Computed values

At the G0W0@r2SCAN level, Zr5CuSn3 (P63/mcm) shows a τ$_{e}$ at 2 eV (G₀W₀) of 5.7 fs, a hot-electron inelastic mean free path at 2 eV calculated with G0W0 of 1.5 nm, a hot-electron inelastic mean free path at 5 eV calculated with G0W0 of 0.4 nm, an inelastic lifetime τ of 2 eV holes in the G0W0 approximation of 4.8 fs and a hot-hole inelastic mean free path λ$_{h}$ at 2 eV from one-shot GW of 1.0 nm.

According to HSE06, chalcopyrite AgAlS$_{2}$ (I-42d, tetragonal) (temperature: 300) has a HSE06 lattice thermal conductivity κ$_{lat}$ in the c direction at 300 K from the phonon Boltzmann equation of 1.34 W m⁻¹ K⁻¹.

According to r2SCAN, Y$_{4}$PtAl (F-43m, cubic) has a modulus of elasticity in shear of 28 GPa and a Young modulus of 74 GPa.

At the r2SCAN level, Zr$_{6}$P$_{2}$N (C2/m, monoclinic) shows a modulus of elasticity in shear of 80 GPa and a Young modulus of 204 GPa.

At the r2SCAN level, the (20-21) facet of Al$_{5}$C$_{3}$N (P6$_{3}$/mmc, hexagonal) (remark: may be polar) shows a γ$_{surf}$ of 2.03 J/m2.

At the r2SCAN level, the (111) surface of NiRhB (Pnma) (no spin) shows a γ$_{surf}$ of 2.39 J/m2.

At the r2SCAN+U level, LaMoO3 (Pnma) (temperature: 300) shows a four-phonon scattering fraction for heat-carrying modes at 300 K from the Boltzmann transport equation with r2SCAN+U of 7.7 % and a phonon mean free path at 50% cumulative lattice thermal conductivity at 300 K (BTE, r2SCAN+U) of 43.9 nm.

At the PBEsol level, the (10-14) facet of Na$_{2}$Sr$_{2}$Ag$_{15}$ (R-3m, rhombohedral) shows a γ$_{surf}$ of 0.86 J/m2.

At the r2SCAN level, CaPtP (Pmc21) shows a formation energy of -1.29 eV atom⁻¹.

At the r2SCAN level, RbSc$_{3}$Se$_{4}$ (P6$_{3}$/mmc, hexagonal) shows a phonon-limited resistivity along the most conductive direction at 300 K of 100.11 μΩ cm.

At the r2SCAN level, Gd$_{3}$AlO$_{6}$ (Cmc2$_{1}$, orthorhombic) (remark: without scattering by spins) shows a lattice contribution to the thermal conductivity along a at 300 K (Boltzmann transport, r2SCAN functional) of 4.58 W m⁻¹ K⁻¹, a b-axis lattice thermal conductivity at 300 K from the Boltzmann transport equation with r2SCAN of 3.71 W m⁻¹ K⁻¹, a κ$_{L}$,c(300 K) from DFT (r2SCAN) + phonon BTE of 6.07 W m⁻¹ K⁻¹, a Tr(κ$_{L}$)/3 of the isotopically pure material at 300 K (BTE, r2SCAN functional) of 4.81 W m⁻¹ K⁻¹ and a lattice thermal conductivity along the most conductive direction at 300 K (BTE, r2SCAN) of 6.07 W m⁻¹ K⁻¹.

At the r2SCAN+rVV10 level, the (211) surface of MgAl2SnAs4 (I-42m) shows a γ$_{surf}$ of 0.98 J/m2.

At the MPB, on r2SCAN+rVV10 with the gap of HSE06 level, wolframite InTaO$_{4}$ shows a minimum center-to-center spacing of two waveguides at a wavelength of 450 nm of 718 nm.

According to r2SCAN+U, BaCuV2O7 (Pnma) has a ρ of 4.43 g cm⁻³ and an energy relative to competing phases of -3 meV per atom.

At the rev-vdW-DF2 level, FeTa3S6 (P6322) shows a formation energy of -1.10 eV atom⁻¹.

At the Boltzmann equation in r2SCAN, with Zn's mass set to 170 level, ZnAlAsS (R3m, rhombohedral) (temperature: 300, mass of: Zn, mass: 170.0) shows a r2SCAN Boltzmann-transport lattice thermal conductivity κ$_{lat}$ at 300 K, averaged over x, y and z, with the mass of one element artificially changed of 12.26 W m⁻¹ K⁻¹, a largest eigenvalue of κ$_{lat}$ (r2SCAN, phonon BTE, T = 300 K, one element's mass altered) of 13.59 W m⁻¹ K⁻¹, a smallest principal component of the lattice thermal conductivity tensor at 300 K from the Boltzmann transport equation with r²SCAN and a modified mass for one element of 9.61 W m⁻¹ K⁻¹, a κ$_{L}$,max/κ$_{L}$,min at 300 K (r²SCAN, BTE, mass of one element modified) of 1.41, a direction-averaged κ$_{L}$ at 300 K without isotope scattering (r2SCAN phonon BTE, modified atomic mass for one element) of 13.17 W m⁻¹ K⁻¹ and a mean relative phonon linewidth at 300 K (BTE, r2SCAN, one element's mass changed) of 1.00 %.

At the r2SCAN level, Ta5Si3N (P63/mcm) shows a bulk modulus of 241 GPa.

According to r2SCAN, for the best-conducting or the mean polarisation, SrMgN (Cmcm, orthorhombic) has a photon energy for an interband contribution of 1 to the imaginary permittivity (light polarized along the best-conducting direction or polarization-averaged) of 2.11 eV and a first plasmon energy E$_{p}$ (best-conducting or mean polarisation) of 1.70 eV.

At the r2SCAN level, the (011) surface of Ag2SiO3 (P212121) shows a γ$_{surf}$ of 0.69 J/m2.

At the r2SCAN+rVV10 level, the (001) surface of KPbPS4 (Pnma) shows a γ$_{surf}$ of 0.30 J/m2.

According to r2SCAN, the (103) facet of BaAg$_{2}$Sn$_{2}$ (I4/mmm, tetragonal) has a vacuum work function of 3.62 eV.

According to r2SCAN, Ti$_{2}$Ta$_{3}$Mo$_{4}$ (I4/mmm, tetragonal) has a volume of 16.6 Å3/atom.

According to HSE06, LaNb3O9 (C2/m) has a magnetization M of 0.00 μB/atom.

According to r2SCAN+rVV10, Ba$_{4}$Sn$_{2}$Bi$_{5}$ (I4/mmm, tetragonal) has a ρ of 6.75 g cm⁻³, an energy relative to competing phases of 280 meV per atom, an E$_{coh}$ of 3.17 eV atom⁻¹ and a total DOS at the Fermi energy of 0.66 per eV per atom.

Experimentally, La3Au3Sb4 (I-43d) has a smallest direct gap of 0.7 eV (polycrystal, optical reflectivity). At the HSE06 level, La$_{3}$Au$_{3}$Sb$_{4}$ (I-43d, cubic) shows a calculated minimum direct band gap of 1.03 eV, a ρ of 9.43 g cm⁻³ and an energy relative to competing phases of -65 meV per atom.

At the Boltzmann equation in r2SCAN level, CuInSnS4 (Imma) shows a Wigner coherence term as a fraction of the total lattice thermal conductivity at 300 K (r2SCAN, Boltzmann transport) of 5.51 %, a lattice thermal conductivity anisotropy ratio κ$_{max}$/κ$_{min}$ at 300 K (BTE, r2SCAN) of 1.34, a smallest eigenvalue of the κ$_{L}$ tensor at 300 K (r2SCAN-BTE) of 3.27 W m⁻¹ K⁻¹, a r2SCAN BTE mode-averaged phonon linewidth normalized by frequency at 300 K of 2.68 % and an average lattice thermal conductivity at 300 K from the Boltzmann transport equation with r2SCAN of 3.90 W m⁻¹ K⁻¹.

According to r2SCAN+rVV10, the (101) facet of ordered Hg$_{0.5}$Zn$_{0.5}$Te$_{0.25}$Se$_{0.75}$ (C2, monoclinic) has a γ$_{surf}$ of 0.38 J/m2.

According to r2SCAN, SrAl$_{4}$ (I4/mmm, tetragonal) has a modulus of elasticity in shear of 33 GPa and a Young modulus of 82 GPa.

According to r2SCAN+rVV10, with independent particles, Ba$_{2}$LaPt (P4/nmm, tetragonal) has an imaginary refractive index k of the film at 248 nm of 1.63 and an index of refraction of the film at 248 nm of 1.14.

According to HSE06, on the structure from r2SCAN, of the electrons alone, at long wavelengths, YScO$_{3}$ (P6$_{3}$cm, hexagonal) has a HSE06 birefringence of 0.046 and a HSE06 refractive index of 1.930.

At the Boltzmann equation in r2SCAN level, Mg$_{5}$ZnO$_{6}$ (C2/m, monoclinic) shows a lattice thermal conductivity anisotropy ratio κ$_{max}$/κ$_{min}$ at 300 K (BTE, r2SCAN) of 1.11, a smallest eigenvalue of the κ$_{L}$ tensor at 300 K (r2SCAN-BTE) of 17.41 W m⁻¹ K⁻¹, a r2SCAN BTE mode-averaged phonon linewidth normalized by frequency at 300 K of 1.24 % and an orientationally averaged κ$_{lat}$ at 300 K from r2SCAN of 18.2 W m⁻¹ K⁻¹.

According to strained cells' levels (r2SCAN, without spin-orbit coupling), ordered In$_{0.875}$Al$_{0.125}$As (F-43m, cubic) has a CBM deformation potential E$_{def}$ of 6.6 eV.